First-principles data

CdSeO3 in R-3c, #167 | GGA-PBEsol | heat of formation: -0.58 eV atom⁻¹ [lab value: CdSeO3 (phase not stated): formation enthalpy -576.8 kJ/mol (powder, 298.15 K, solution calorimetry)]
TiSiC2 in P3m1, +1.5% uniaxial strain along [11-20] | MS2 (remark: doubtful: the k-points may have missed a band edge, or a crossing of bands) | effective mass of electrons: 0.31 m_e
intermetallic NiCuAl2 in R3m, #160 | LDA | average DOS within approximately ±0.2 eV of the Fermi level: 0.431 states/eV per atom
In2AlN3 in P-3m1, +1.2% uniaxial strain along [0001] | GGA-PBEsol | hole eff. mass (directional harmonic avg.): 0.655 m_e | Hill shear modulus: 114.9 GPa | Young's modulus (Voigt–Reuss–Hill average): 287.9 GPa | single-crystal elastic constant C11: 362.5 GPa | single-crystal elastic constant C12: 131.3 GPa
rutile OsO2, ε_biax = +3% in the (001) plane | PET-OMAD-S (machine-learned potential) | lowest zone-center optical phonon frequency (negative if imaginary): 152.5 1/cm
B2 TiFe | PET-OMAD-S (machine-learned potential) | atomic volume: 12.4 Å^3/atom [lab value: volume 13.18 Å³/atom (diffraction)]
AgCu2In in P-6m2 | r²SCAN | out-of-plane (c-axis) ρλ product: 10.89 10⁻¹⁶ Ω m²
titanium tantalum niobium carbide TiTaNbC3 in I4mm, #107 | GGA-PBEsol | heat of formation: -0.79 eV atom⁻¹